| Crystal | Space group | Method | V/N [Å³/atom] | experiment |
|---|---|---|---|---|
| barium manganese arsenide (BaMn2As2) | #139 | MS2 | 22 | - |
| orthorhombic calcium zirconate | #62 | B3LYP | 13 | volume = 12.87 Å³/atom (diffraction) |